Computed values

When CaCu5-type LaNi5 is calculated with rev-vdW-DF2, the modulus of elasticity in shear (isotropic) is 60.7 GPa, the Young's modulus of a randomly oriented polycrystal is 160 GPa, the Poisson's ratio of a randomly oriented polycrystal is 0.315, the elastic stiffness constant C11 is 213 GPa, the elastic stiffness constant C12 is 114 GPa and the elastic stiffness constant C13 is 92.7 GPa. Measurements on LaNi5 (P6/mmm) find a shear modulus of 55.5 GPa (single crystal), a Young's modulus of 162.8 GPa (0 K, resonant ultrasound), a Poisson's ratio of 0.31 (ultrasound), a C11 of 190 GPa (hexagonal), a C12 of 96.9 GPa (hexagonal) and a C13 of 84.8 GPa (hexagonal).

We ran r²SCAN+D3 on orthorhombic PbHfO3 in Pbam, orthorhombic and found that its modulus of elasticity in shear (isotropic) is 80.9 GPa, its Young's modulus of a randomly oriented polycrystal is 204 GPa, its Poisson's ratio of a randomly oriented polycrystal is 0.259, its elastic stiffness constant C11 is 212 GPa, its elastic stiffness constant C12 is 94.4 GPa and its elastic stiffness constant C13 is 66.6 GPa.

When Ca2 N1 in R-3m, rhombohedral is calculated with revPBE, the modulus of elasticity in shear (isotropic) is 14.4 GPa, the Young's modulus of a randomly oriented polycrystal is 37.6 GPa, the Poisson's ratio of a randomly oriented polycrystal is 0.308, the elastic stiffness constant C11 is 96.1 GPa, the elastic stiffness constant C12 is 26.7 GPa and the elastic stiffness constant C13 is 4.7 GPa.

When inverse spinel MgIn2S4 in Imma, orthorhombic is calculated with revTPSS, the modulus of elasticity in shear (isotropic) is 25.8 GPa, the Young's modulus of a randomly oriented polycrystal is 68.8 GPa and the Poisson's ratio of a randomly oriented polycrystal is 0.336.

We ran r²SCAN+D3 on NaOsO3 in Pnma and found that its modulus of elasticity in shear (isotropic) is 100 GPa, its Young's modulus of a randomly oriented polycrystal is 251 GPa, its Poisson's ratio of a randomly oriented polycrystal is 0.254, its elastic stiffness constant C11 is 306 GPa, its elastic stiffness constant C12 is 75.7 GPa and its elastic stiffness constant C13 is 155 GPa.

We ran r²SCANh on colquiriite-type LiSrAlF6 and found that its modulus of elasticity in shear (isotropic) is 32.5 GPa, its Young's modulus of a randomly oriented polycrystal is 83.8 GPa, its Poisson's ratio of a randomly oriented polycrystal is 0.290, its elastic stiffness constant C11 is 107 GPa, its elastic stiffness constant C12 is 40.7 GPa and its elastic stiffness constant C13 is 49.3 GPa. Experimentally, it has a Young's modulus of 109 GPa (trigonal, 300 K).

When α-BeH2 in Ibam, orthorhombic is calculated with RPBE, the modulus of elasticity in shear (isotropic) is 21.4 GPa, the Young's modulus of a randomly oriented polycrystal is 46.0 GPa, the Poisson's ratio of a randomly oriented polycrystal is 0.0731, the elastic stiffness constant C11 is 31.8 GPa, the elastic stiffness constant C12 is -3.2 GPa and the elastic stiffness constant C13 is -0.1 GPa.

We ran LDA on orthorhombic CuFe2S3 (remark: it relaxed far from the starting structure) and found that its modulus of elasticity in shear (isotropic) is 35.1 GPa, its Young's modulus of a randomly oriented polycrystal is 95.4 GPa, its Poisson's ratio of a randomly oriented polycrystal is 0.359, its elastic stiffness constant C11 is 188 GPa, its elastic stiffness constant C12 is 64.5 GPa and its elastic stiffness constant C13 is 84.9 GPa.

When akimotoite (MgSiO3) is calculated with vdW-DF2, the modulus of elasticity in shear (isotropic) is 110 GPa, the Young's modulus of a randomly oriented polycrystal is 275 GPa, the Poisson's ratio of a randomly oriented polycrystal is 0.244, the elastic stiffness constant C11 is 396 GPa, the elastic stiffness constant C12 is 130 GPa and the elastic stiffness constant C13 is 62.3 GPa. When it is measured, the shear modulus is 132 GPa (ilmenite structure, 298 K, isotropic average), the Poisson's ratio is 0.24 (akimotoite), the C11 is 472 GPa (ilmenite structure, 298 K), the C12 is 168 GPa (ilmenite, single crystal) and the C13 is 70 GPa (ilmenite structure, 298 K). When MgSiO3 (phase not stated) is measured, the Young's modulus is 90 GPa (ceramic).

We ran HSEsol on α-SnSe in Pnma, orthorhombic and found that its modulus of elasticity in shear (isotropic) is 22.6 GPa, its Young's modulus of a randomly oriented polycrystal is 55.7 GPa, its Poisson's ratio of a randomly oriented polycrystal is 0.234, its elastic stiffness constant C11 is 70.6 GPa, its elastic stiffness constant C12 is 15.5 GPa and its elastic stiffness constant C13 is 17.8 GPa. When it is measured, the shear modulus is 16 GPa (α), the Young's modulus is 26.4 GPa (ultrasonic pulse echo) and the Poisson's ratio is 0.22 (α).

We ran vdW-DF3-opt2 on hexagonal Fe2P and found that its modulus of elasticity in shear (isotropic) is 114 GPa, its Young's modulus of a randomly oriented polycrystal is 291 GPa, its Poisson's ratio of a randomly oriented polycrystal is 0.278, its elastic stiffness constant C11 is 360 GPa, its elastic stiffness constant C12 is 174 GPa and its elastic stiffness constant C13 is 134 GPa.

When Al2 Be3 O18 Si6 in P6/mcc, hexagonal is calculated with HSE06+D3, the modulus of elasticity in shear (isotropic) is 79.0 GPa, the Young's modulus of a randomly oriented polycrystal is 208 GPa, the Poisson's ratio of a randomly oriented polycrystal is 0.318, the elastic stiffness constant C11 is 318 GPa, the elastic stiffness constant C12 is 137 GPa and the elastic stiffness constant C13 is 128 GPa. When Al2 Be3 O18 Si6 (P6/mcc) is measured, the shear modulus is 79.2 GPa (beryl, 298 K, isotropic average), the Poisson's ratio is 0.306 (beryl, single crystal, 298 K, sample of density 2.724 g/cm3, Hill average from single-crystal elastic constants, ultrasonic pulse), the C11 is 308.5 GPa (hexagonal, single crystal, 298 K), the C12 is 128.9 GPa (hexagonal, single crystal, 298 K) and the C13 is 118.5 GPa (hexagonal, single crystal, 298 K).

When rhombohedral Sb2Te3 in R-3m, rhombohedral is calculated with revPBE+D3, the modulus of elasticity in shear (isotropic) is 29.4 GPa, the Young's modulus of a randomly oriented polycrystal is 72.4 GPa, the Poisson's ratio of a randomly oriented polycrystal is 0.230, the elastic stiffness constant C11 is 88.6 GPa, the elastic stiffness constant C12 is 18.5 GPa and the elastic stiffness constant C13 is 32.0 GPa. As measured, it has a shear modulus of 18 GPa (polycrystal, 300 K, resonant ultrasound) and a Young's modulus of 45 GPa (polycrystal, 300 K, resonant ultrasound).

When orthorhombic YAlO3 is calculated with r²SCAN, the modulus of elasticity in shear (isotropic) is 126 GPa, the Young's modulus of a randomly oriented polycrystal is 316 GPa, the Poisson's ratio of a randomly oriented polycrystal is 0.250, the elastic stiffness constant C11 is 319 GPa, the elastic stiffness constant C13 is 132 GPa and the elastic stiffness constant C33 is 390 GPa.

When galaxite (MnAl2O4) is calculated with r²SCAN, the modulus of elasticity in shear (isotropic) is 83.1 GPa, the Young's modulus of a randomly oriented polycrystal is 219 GPa, the elastic stiffness constant C12 is 163 GPa, the elastic stiffness constant C13 is 163 GPa, the elastic stiffness constant C44 is 107 GPa and the elastic stiffness constant C66 is 107 GPa. When MnAl2O4 (Fd-3m) is measured, the shear modulus is 88.7 GPa (single crystal, Brillouin scattering), the C12 is 164.8 GPa (single crystal, Brillouin scattering) and the C44 is 124.9 GPa (single crystal, Brillouin scattering).

When palmierite-type Sr3(PO4)2 is calculated with r²SCAN+D4, the modulus of elasticity in shear (isotropic) is 52.0 GPa, the Young's modulus of a randomly oriented polycrystal is 133 GPa, the Poisson's ratio of a randomly oriented polycrystal is 0.278, the elastic stiffness constant C11 is 164 GPa, the elastic stiffness constant C12 is 66.7 GPa and the elastic stiffness constant C13 is 57.2 GPa.